First-principles data

rock-salt SrO; SCAN+rVV10; volume: 17.1 Å³ per atom [expt.: volume 14.99 Å³/atom (diffraction)]
cubic antiperovskite Sr$_{3}$GeO in #221; SOGGA; volume: 25.0 Å³ per atom [expt.: Sr3GeO (Pnma): volume 25.73 Å³/atom (diffraction)]
monoclinic K$_{3}$Br$_{2}$ClF$_{6}$ in #12; LDA; volume: 21.6 Å³ per atom
tetragonal ZnO in #108, biaxial ε$_{∥}$ = -4.5%, (110) plane; PBEsol; volume: 12.6 Å³ per atom [expt.: unstrained ZnO (P63mc): volume 11.90 Å³/atom (293 K, diffraction)]
monoclinic Ge$_{4}$S$_{2}$SeTe in #8; r²SCAN (remark: doubtful: it relaxed to a cell whose proportions differ from the given one's by over 8%); volume: 23.9 Å³ per atom
Ba2SnO4 in P21/m; MACE-MPA-0 (machine-learned potential); volume: 21.0 Å³ per atom [expt.: Ba2SnO4 (I4/mmm): volume 16.17 Å³/atom (diffraction)]
monoclinic SrO$_{2}$ in #15; PBEsol; volume: 14.8 Å³ per atom [expt.: SrO2 (I4/mmm): volume 13.76 Å³/atom (diffraction)]
rhombohedral In$_{4}$GaAs$_{3}$P$_{2}$ in #160, at p = 3 GPa; PBEsol; volume: 24.8 Å³ per atom
BaZrP2O8 in P-3m1; r²SCAN; volume: 15.1 Å³ per atom
tetragonal SrHfO3 in I4/mcm, +1% biaxial strain in the (001) plane; r²SCAN; volume: 13.9 Å³ per atom
AlV3O6 in R3; MACE-MPA-0 (machine-learned potential) (remark: not the ground state); volume: 10.1 Å³ per atom
trigonal BTe in #164; LDA; volume: 20.6 Å³ per atom
triclinic Ga$_{4}$Te$_{3}$Se$_{3}$ in #1; OFR2; volume: 27.9 Å³ per atom
monoclinic Te$_{3}$SeO$_{8}$ in #5; PET-MAD-S 1.6 (machine-learned potential); volume: 14.7 Å³ per atom [expt.: Te3SeO8 (P-1): volume 14.64 Å³/atom (diffraction)]
SrRh2As2 in I4/mmm, +2.4% uniaxial strain along [001]; MS2; volume: 19.8 Å³ per atom
CuMn2InTe4 in I-42m; B3LYP; volume: 32.9 Å³ per atom
Y3AlN in Pm-3m; PET-OMAD-S (machine-learned potential); volume: 21.1 Å³ per atom
monoclinic PtBaP$_{2}$ in #10; HISS+SOC; volume: 23.2 Å³ per atom
hexagonal SnInAg in #186; AM05; volume: 23.8 Å³ per atom
monoclinic Sn$_{3}$Ge$_{3}$S$_{2}$Te$_{4}$ in #8; r²SCAN; volume: 28.6 Å³ per atom
monoclinic WMoTa$_{10}$ in #12, biaxial ε$_{∥}$ = -0.75%, (001) plane; PET-MAD-S 1.6 (machine-learned potential); volume: 17.6 Å³ per atom
rhombohedral Zn$_{4}$CdS$_{3}$Te$_{2}$ in #160, at p = 4 GPa; PBEsol; volume: 22.3 Å³ per atom
tetrarooseveltite (BiAsO$_{4}$); LDA; volume: 12.5 Å³ per atom [expt.: volume 12.58 Å³/atom (diffraction)]
trigonal IrLaPoO$_{6}$ in #149; PBEsol; volume: 14.6 Å³ per atom